Calculated properties

Zr6MnTe2 (P-62m) | DFT (LDA) | total magnetic moment per atom 0.06 Bohr magnetons per atom
L12 Fe3Pt (#221) | AM05 | total magnetic moment per atom 2.15 Bohr magnetons per atom [experiment: saturation moment per atom = 2.15 μB]
MnI2 (manganous iodide), 2D form, uniaxial strain εxx = -2%, x ∥ shortest lattice vector | DFT (PBE) | total magnetic moment per atom 0.00 Bohr magnetons per atom
Sr2MnFeO6 (#123), biaxially strained by +1.6% in the (100) plane, cell otherwise fixed | PW91 | total magnetic moment per atom 0.71 Bohr magnetons per atom
1T-vanadium(IV) telluride (#164) | DFT (LDA) | total magnetic moment per atom 0.00 Bohr magnetons per atom
Ta3Mn3Sb2 (#25), biaxial ε∥ = +1.2%, (010) plane | DFT (PBE) | total magnetic moment per atom 0.71 Bohr magnetons per atom
FeZn5O6 (Cm) | PBEsol+U | total magnetic moment per atom 0.33 Bohr magnetons per atom
MnFe4Co2 (Fmm2) | DFT (LDA) | total magnetic moment per atom 1.96 Bohr magnetons per atom
Fe3Co4Ni5 (#10), strained +4.5% in shear between [001] and [010] | DFT (PBEsol) | total magnetic moment per atom 1.43 Bohr magnetons per atom
CrAlO2Cl2 (#25), uniaxial strain ∥ [010]: +3%, transverse dimensions constant | DFT (PBE) | total magnetic moment per atom 0.50 Bohr magnetons per atom
TiVP4O14 (P1), +2% biaxial strain in the (001) plane | DFT (PBEsol) | total magnetic moment per atom 0.05 Bohr magnetons per atom
1T-chromium diselenide | DFT (LDA) | total magnetic moment per atom 0.72 Bohr magnetons per atom
TiIrO3 (R3c) | BLYP | total magnetic moment per atom 0.19 Bohr magnetons per atom
RhNiCu (#42) | DFT (PBE) (remark: doubtful) | total magnetic moment per atom 0.37 Bohr magnetons per atom
Cu2CoMnO4 (#119), biaxial ε∥ = -1%, (001) plane | DFT (PBEsol) | total magnetic moment per atom 0.57 Bohr magnetons per atom
calcite-type vanadium(III) borate (#167), biaxial ε∥ = -1%, (0001) plane | DFT (PBEsol) | total magnetic moment per atom 0.40 Bohr magnetons per atom [experiment: unstrained VBO3 (R-3c): saturation moment per atom = 0.362 μB (single crystal, static magnetisation)]
Rb2MnGe2O6 (#20) | DFT (r2SCAN) | total magnetic moment per atom 0.45 Bohr magnetons per atom
NiFe (#166) | MS2 | total magnetic moment per atom 1.67 Bohr magnetons per atom [experiment: NiFe (alloy, Fm-3m): saturation moment per atom = 1.64 μB (magnetic induction)]
CaMn2As2 (#164), biaxially strained by +2% in the (0001) plane, cell otherwise fixed | DFT (PBEsol) | total magnetic moment per atom 0.00 Bohr magnetons per atom
RuCo3GeSi3 (#146) | DFT (PBE) | total magnetic moment per atom 0.12 Bohr magnetons per atom
Mn3NiN (manganese nickel nitride) (#115) | AM05 | total magnetic moment per atom 0.00 Bohr magnetons per atom
TiHf2NbO8 (#47), biaxial ε∥ = -1.2%, (100) plane | DFT (PBEsol) | total magnetic moment per atom 0.03 Bohr magnetons per atom
FeSb3 (iron triantimonide) (#204) | DFT (r2SCAN) | total magnetic moment per atom 0.25 Bohr magnetons per atom
Li2WFe3O8 (#9) | PBE+U | total magnetic moment per atom 0.29 Bohr magnetons per atom
D03 Fe3Ga (#225) | DFT (PBEsol) | total magnetic moment per atom 1.47 Bohr magnetons per atom
GdScO3 (P3m1), on the lattice of GdLuO3 | DFT (PBEsol) | total magnetic moment per atom 1.40 Bohr magnetons per atom
HfFe6Ge6 (#191) | DFT (PBE) | total magnetic moment per atom 0.84 Bohr magnetons per atom
chromium(III) vanadate-III, uniaxial strain ∥ [001]: -1.5%, transverse dimensions constant | DFT (PBE) | total magnetic moment per atom 0.50 Bohr magnetons per atom
Gd3Fe2Pt5Sb4 (#12) | PBE+U | total magnetic moment per atom 1.92 Bohr magnetons per atom
Hf2CrN3 (#164), biaxial ε∥ = +4.5%, (0001) plane | rSCAN | total magnetic moment per atom 0.28 Bohr magnetons per atom
TiBiFe2O6 (R3) | DFT (r2SCAN) (remark: not the ground state) | total magnetic moment per atom 0.90 Bohr magnetons per atom
As2RuFeO6 (#160) | vdW-DF-C09 | total magnetic moment per atom 0.53 Bohr magnetons per atom